Simulation summary

LiLuSn (F-43m) / DFT-r2SCAN / density ρ 7.44 g/cm^3 / energy relative to competing phases 234 meV atom⁻¹ / E_coh 3.49 eV per atom / density of states at the Fermi level 0.12 per eV per atom
Rb2Mn7S8 (C222) / DFT-PBE / maximum local moment m_max 3.80 Bohr magnetons / saturation magnetic polarisation Js 0.45 T
6H-PbI2 / G0W0 from r2SCAN (with r2SCAN's spin-orbit coupling added) / smallest direct bandgap in single-shot GW (G₀W₀) with spin–orbit effects 2.61 eV / theoretical G₀W₀+SOC gap difference Eg(direct) − Eg(fundamental) 0.00 eV
PtGa2Br8 (platinum gallium bromide) (C2/m, no. 12) / r2SCAN+rVV10 / ΔHf -0.73 eV per atom
MgB4C2N2 (P21212, no. 18) / DFT-r2SCAN / magnetic moment per atom 0.00 μ_B/atom
BaMg5Sb4 (barium magnesium antimonide) (I-4m2, no. 119), element: Ba / PET-MAD, harmonic (on a structure that the potential relaxed and DFT didn't) / lowest Γ-point optical phonon frequency from a machine-learned potential (negative if imaginary) 31 1/cm / ML-potential frequency of the top Gamma-point phonon excluding the LO shift 285 1/cm / lowest vibrational wavenumber among modes that double the unit cell (machine-learned force field, negative when imaginary) 16 1/cm / wavenumber of the largest imaginary mode from a machine-learned force field (written as negative, 0 if absent) 0 1/cm / upper limit of the phonon spectrum predicted by an ML potential 312 1/cm / MLIP-predicted mean phonon wavenumber 154 1/cm
LaMnGe (lanthanum manganese germanide) (P4/nmm, no. 129) / DFT-PBE / magnetic moment per atom 0.00 μ_B/atom
Na2CrO3 (C2/m) / r2SCAN+U / density ρ 3.86 g/cm^3
V3O5 (vanadium oxide) (P21/c, no. 14) / r2SCAN+U / ΔHf -2.51 eV per atom; vs measured: V3O5 (P2/c): formation enthalpy = -1933 kJ/mol (298 K)
Mg3BeSe4 (P-43m) / DFT-HSE06 / volume per atom 23.8 Å3/atom
intermetallic MnRuPt6 (Fm-3m, no. 225) / DFT-r2SCAN / ΔHf -0.26 eV per atom
Ba4CaCdBi4 (I222) / DFT-HSE06 / theoretical band gap Eg 1.05 eV
Mg2(OH)4·7H2O (P2) / r2SCAN+rVV10 / theoretical band gap Eg 4.49 eV
NaAg2TaTe4 (P-42m) / G0W0 from r2SCAN, before the exciton / theoretical Eg (G0W0, no excitonic correction) 2.18 eV
LiCo4Be2B (lithium cobalt beryllium boride) (I4/mmm, no. 139) / DFT-r2SCAN / maximum local moment m_max 1.22 Bohr magnetons / saturation magnetic polarisation Js 0.75 T / spin polarization ratio at the Fermi energy (absolute value) 45 % / magnetic energy difference ΔE = E_other − EFM (lowest-energy other order) 25 meV per magnetic atom
LuCuP2Se6 (P31c, no. 159) / r2SCAN+rVV10 / volume per atom 24.6 Å3/atom
intermetallic YScPd2 (Fm-3m, no. 225) / DFT-r2SCAN / ΔHf -0.87 eV per atom
Co2ZrSe2I4 (P-3m1, no. 164) / r2SCAN+rVV10 / ΔHf -0.67 eV per atom
Rb2HfS3 (rubidium hafnium sulfide) (C2/m, no. 12) / r2SCAN+rVV10 / volume per atom 32.9 Å3/atom
fluorite-type TiH2 / DFT-r2SCAN (remark: the magnetic order is undecided) / maximum local moment m_max 0.16 Bohr magnetons / saturation magnetic polarisation Js 0.14 T / spin polarization ratio at the Fermi energy (absolute value) 13 % / magnetic energy difference ΔE = E_other − EFM (lowest-energy other order) 2 meV per magnetic atom
CsRbSe (cesium rubidium selenide) (F-43m, no. 216) / DFT-HSE06 / theoretical band gap Eg 2.66 eV
BaCrS2 (barium chromium sulfide) (P4/nmm, no. 129) / DFT-r2SCAN / density ρ 4.32 g/cm^3 / E_coh 4.52 eV per atom / density of states at the Fermi level 0.09 per eV per atom
Na2CdCl4 (Pbam) / DFT-HSE06 / theoretical smallest direct gap 5.15 eV
Ca2BN2F (Pnma, no. 62) / DFT-r2SCAN / theoretical band gap Eg 3.44 eV
clinocervantite (SbO2) / DFT-PBEsol / PBEsol (∂P/∂T)_V at 300 K 2.20 MPa/K
CsAgO2 (cesium silver oxide) (Cmcm, no. 63) / DFT-r2SCAN / magnetic moment per atom 0.00 μ_B/atom
LiBeN (lithium beryllium nitride) (P21/c, no. 14) / r2SCANh / magnetic moment per atom 0.00 μ_B/atom
AlRuCl7 (P-1) / r2SCAN+rVV10 / maximum local moment m_max 1.13 Bohr magnetons / saturation magnetic polarisation Js 0.00 T / magnetic energy difference ΔE = E_other − EFM (lowest-energy other order) -4 meV per magnetic atom
Li3BO3 (Pnma, no. 62) / r2SCAN+rVV10 / volume per atom 9.1 Å3/atom; vs measured: Li3BO3 (P21/c): volume = 8.74 Å³/atom (diffraction)
intermetallic EuIrGa (Pnma, no. 62) / DFT-r2SCAN / density ρ 11.44 g/cm^3 / E_coh 4.74 eV per atom / density of states at the Fermi level 0.73 per eV per atom
Rb2SbBrCl4 (I4mm, no. 107) / DFT-HSE06 / theoretical band gap Eg 3.90 eV
Eu2Rh11H6 (P4/mmm) / DFT-r2SCAN / density ρ 10.12 g/cm^3 / energy relative to competing phases 119 meV atom⁻¹ / E_coh 4.33 eV per atom / density of states at the Fermi level 1.02 per eV per atom